First-principles data

As measured, unstrained RhTeCl (C2/m) has a band gap of 0.7 eV (295 K, transmission EELS excitation onset). According to HSE06+D3, RhTeCl [C2/m, #12] (sheared by +1.2% between the [001] and [010] axes) has a theoretical band gap of 1.7 eV.